Benchmark for Ti2Cu3 (I4/mmm)

Lattice constant a: measured: 3.13 Å; 3.14 Å (diffraction) | calculated: r2SCAN 3.099 Å; PBEsol 3.09 Å
Lattice constant c: measured: 13.95 Å; 13.962 Å (diffraction) | calculated: PBEsol 14.03 Å; r2SCAN 14.21 Å
Formation energy: measured: -46.8 kJ/mol, or -0.09701 eV/atom (formation enthalpy, calorimetry) | calculated: PBEsol -0.091 eV/atom; r2SCAN -0.097 eV/atom; PET-OMat-S (machine-learned potential) -0.079 eV/atom; MACE-MPA-0 (machine-learned potential) -0.062 eV/atom
Volume: measured: 13.77 Å³/atom (diffraction) | calculated: PBEsol 13.37 Å³/atom; PET-OMat-S (machine-learned potential) 13.92 Å³/atom; EAM (force field) 14.22 Å³/atom; r2SCAN 13.64 Å³/atom; MACE-MPA-0 (machine-learned potential) 14.06 Å³/atom; SevenNet-l3i5 (machine-learned potential) 13.95 Å³/atom; HSE06 13.91 Å³/atom